{"formula": "orthorhombic ordered In0.5Ga0.5Te", "sg": "I222", "xc": "r2SCAN", "density [g/cc]": 5.890, "average nearest-neighbour interatomic distance [Å]": 2.886, "lattice parameter a [Å]": 6.990, "unit-cell parameter b [Å]": 8.369, "cell parameter along the c axis [Å]": 8.477, "average Te-site bond length (2 nearest neighbors) [Å]": 2.741}
{"formula": "GdRuNiSi2", "sg": "I-4m2", "case": "+0.75% uniaxial strain along [001]", "xc": "SevenNet-l3i5 (machine-learned potential)", "atomic volume [Å³/atom]": 16.2}
{"formula": "aluminum nitride AlN", "case": "+2% strain along [0001], no Poisson relaxation", "xc": "PBEsol", "theoretical smallest valence-to-conduction band gap at the same k-point [eV]": 3.998, "experimental value": "unstrained AlN (P63mc): band gap = 6.1 eV"}
{"formula": "orthorhombic ruthenium nickel silicide RuNi3Si8", "sg": "Cmmm", "xc": "PBEsol", "atomic volume [Å³/atom]": 13.5}
{"formula": "monoclinic yttrium aluminum nitride YAlN2", "sg": "C2/m", "xc": "LDA", "conduction-band effective mass [m_e]": 0.41}
{"formula": "HfWN2", "sg": "P-6", "xc": "PBE", "ΔHf [eV per atom]": -1.02}
{"formula": "BN", "case": "two-dimensional crystal, in-plane εxx = εyy = +2%", "xc": "PBE", "wavenumber of the lowest-lying optical phonon at the Brillouin zone centre (negative if imaginary) [cm-1]": 806.5}
{"formula": "rock-salt BeS", "xc": "PBEsol", "ΔHf [eV per atom]": -0.62, "experimental value": "BeS (F-43m): formation enthalpy = -55.8 kcal/mol (298 K)"}
{"formula": "tetragonal manganese iron silicide MnFeSi4", "sg": "I422", "xc": "PBEsol", "atomic volume [Å³/atom]": 12.2}
{"formula": "monoclinic scandium aluminum nitride Sc5AlN6", "sg": "C2/m", "case": "uniaxial strain ε = +1% along [100]", "xc": "PBE", "atomic volume [Å³/atom]": 11.2}
{"formula": "trigonal Sn4Si4C5Ge3", "sg": "P3m1", "xc": "rev-vdW-DF2", "electronic DOS in a window of about ±0.4 eV centered on the Fermi energy [states/eV per atom]": 0.189}
{"formula": "tetragonal lithium zinc oxide Li6ZnO4", "sg": "P42/nmc", "case": "+1.5% (001) biaxial strain", "xc": "PBE", "remark": "without LO-TO splitting", "highest phonon wavenumber at q = 0 (without LO–TO splitting) [cm-1]": 663}
{"formula": "V4Cr2O9F3", "sg": "Amm2", "xc": "PBE+U", "ΔHf [eV per atom]": -2.58}
{"formula": "CaCdZnS3", "sg": "P3m1", "xc": "HSE06", "theoretical Eg [eV]": 2.40}
{"formula": "TiNbCN", "sg": "R3m", "xc": "PBEsol", "electronic DOS in a window of about ±0.2 eV centered on the Fermi energy [states/eV per atom]": 0.349, "⟨vF⟩ [10⁵ m/s]": 6.195}
{"formula": "monoclinic Si6GeSn5", "sg": "Cm", "case": "[010], [001] shear strain component = +6.75%", "xc": "PBEsol", "strain energy per atom [meV atom⁻¹]": 8.648, "shear stress [GPa]": 1.486}
{"formula": "Sc5YN6", "sg": "C2/m", "xc": "LDA (VWN)", "electronic DOS in a window of about ±0.4 eV centered on the Fermi energy [states/eV per atom]": 0.045}
{"formula": "tetragonal ordered Hf0.5Ti0.5O2", "sg": "P4/nbm", "xc": "PBEsol", "remark": "doubtful", "directional harmonic mean hole mass ⟨1/mh*⟩⁻¹ [m_e]": 2.561}
{"formula": "Pt3Cd3Ga2", "sg": "Pmm2", "xc": "PBEsol", "density [g/cc]": 13.08, "average nearest-neighbour interatomic distance [Å]": 2.732, "lattice parameter a [Å]": 4.323, "unit-cell parameter b [Å]": 5.784, "cell parameter along the c axis [Å]": 5.390, "average Ga-site bond length (first coordination sphere) [Å]": 2.770}
{"formula": "MgGeN2", "sg": "P3m1", "xc": "PBE+D3(BJ)", "atomic volume [Å³/atom]": 12.0}
{"formula": "hexagonal Mg-Ti compound Mg7Ti", "sg": "P-6m2", "case": "-0.75% (0001) biaxial strain", "xc": "AM05", "theoretical Eg [eV]": 0.00}
{"formula": "ScCdInO4", "sg": "Imma", "case": "-1.5% uniaxial strain along [100]", "xc": "PBE", "maximum first-shell bond length around indium [Å]": 2.237, "mean transverse strain ε_trans [%]": 0.463}
{"formula": "hexagonal gallium aluminum nitride Ga2AlN3", "sg": "P63mc", "case": "[0001], [11-20] shear strain component = +3.38%", "xc": "RPBE", "directional harmonic mean hole mass ⟨1/mh*⟩⁻¹ [m_e]": 0.555}
{"formula": "orthorhombic magnesium vanadium oxide MgVO3", "sg": "Cmcm", "xc": "WC", "theoretical Eg [eV]": 0.94}
{"formula": "wurtzite Si0.5Ge0.5", "case": "uniaxial strain ε = -1% along [1-100]", "xc": "PET-MAD-S 1.6 (machine-learned potential)", "strain energy per atom [meV atom⁻¹]": 0.947, "σ_uniaxial (tensile > 0) [GPa]": -1.370}
{"formula": "V2Al5", "sg": "P4/mbm", "case": "+0.5% biaxial strain in the (001) plane", "xc": "PBEsol", "atomic volume [Å³/atom]": 15.5}
{"formula": "Pb2SeTe", "sg": "R-3m", "case": "+2% biaxial strain in the (0001) plane, other dimensions held", "xc": "LDA", "wavenumber of the lowest-lying optical phonon at the Brillouin zone centre (negative if imaginary) [cm-1]": -32.31}
{"formula": "Li2MgPb", "sg": "Fm-3m", "xc": "r2SCAN", "atomic volume [Å³/atom]": 19.4, "experimental value": "volume = 19.49 Å³/atom (diffraction)"}
{"formula": "hexagonal ordered Ir2Si0.5Ge0.5", "sg": "P-6m2", "xc": "r2SCAN", "ΔHf [eV per atom]": -0.14}
{"formula": "monoclinic chromium iron aluminum antimonide CrFeAlSb", "sg": "P21", "xc": "r2SCAN", "total magnetic moment per atom [Bohr magnetons per atom]": 1.12}
{"formula": "HfTiSe2Te2", "case": "two-dimensional crystal, in-plane εxx = εyy = -1%", "xc": "PBEsol", "remark": "doubtful", "work function Φ [eV]": 4.95}
{"formula": "rhombohedral chromium ruthenium silicide CrRu3Si4", "sg": "R3", "xc": "PET-OMat-S (machine-learned potential)", "remark": "without LO-TO splitting", "highest phonon wavenumber at q = 0 (without LO–TO splitting) [cm-1]": 434}